According to r2SCAN meta-GGA, AlGaB2N4 (Amm2) (under uniaxial strain of -1% in the [001] direction) has a hole mass (harmonic mean over directions) of 0.618 m_e, an energy relative to the unstrained cell of 1.144 meV/atom and a uniaxial stress, positive in tension of -4.255 GPa.
According to r2SCAN meta-GGA, CoNiSe2 (P-3m1) has a density of states within about 0.2 eV of the Fermi level of 0.779 states/eV per atom and a mean Fermi velocity of 3.409 10⁵ m/s.
According to DFT (PBEsol), NbZrTi2Si4 (Pmmm) has a lattice constant a of 3.630 Å, a lattice constant b of 4.455 Å, a lattice constant c of 7.584 Å, a density of 5.309 g/cm³, a mean distance to the nearest neighbour of 2.594 Å and a shortest distance from Nb to its first shell of neighbours of 2.678 Å.
According to DFT-LDA, Ga2B2N3As (P-6m2) (on the lattice of Al2B2N3As) has a hole mass (harmonic mean over directions) of 0.148 m_e.
At the DFT (PBE) level, Sn3Sb2 (Pn-3m) shows a volume of 37.6 Å³ per atom.
According to r2SCAN meta-GGA, BaMgHfTiO6 (F-43m) has a calculated band gap of 2.22 eV.
At the DFT (PBEsol) level, Rb4CuAsBr3 (P-6m2) shows a density of states within about 0.2 eV of the Fermi level of 0.254 states/eV per atom.
According to PBEsol+D3(BJ), L12-ordered Au3Cu ((001) in-plane biaxial strain of +1%) has a calculated band gap of 0.00 eV. As measured, unstrained Au3Cu (ordered L1_2, Pm-3m) has a band gap of 0 eV (metallic, no gap).
According to DFT (PBEsol), AlB3N2P2 (R3m) (at 9 GPa) has a calculated band gap of 0.47 eV.
According to DFT (PBE), thortveitite-type Mg2As2O7 (C2/m) (+1% uniaxial strain along [100]) has a calculated band gap of 3.04 eV.
At the PBE+D3(BJ) level, Al2SeS (P-6m2) shows a density of 2.984 g/cm³, a mean distance to the nearest neighbour of 2.385 Å, a lattice constant a of 3.641 Å and a mean distance from the Al site to its 4 nearest neighbours of 2.431 Å.
According to DFT (PBEsol), Hf8C5 (R-3m) ((0001) in-plane biaxial strain of +1%) has a volume of 15.2 Å³ per atom.
According to DFT-LDA, SnMoSSe3 (P3m1) (remark: doubtful: it includes the strain energy of another functional's geometry) has a formation energy of -0.34 eV per atom.
At the PET-MAD-S 1.6 (machine-learned potential) level, AlB2-type lutetium diboride ((0001) in-plane biaxial strain of -1.5%) shows a volume of 10.8 Å³ per atom. In the lab, unstrained LuB2 (P6/mmm) shows a volume of 11.26 Å³/atom (diffraction).
At the DFT (PBEsol) level, Zn4S3Se (P3m1) ((11-20) in-plane biaxial strain of +1%) shows an energy relative to the unstrained cell of 1.546 meV/atom and a mean in-plane stress, positive in tension of 1.349 GPa.
According to B3PW91, Hg2SSe (P3m1) ((0001) in-plane biaxial strain of -1.2%) has a calculated smallest direct gap of 0.413 eV.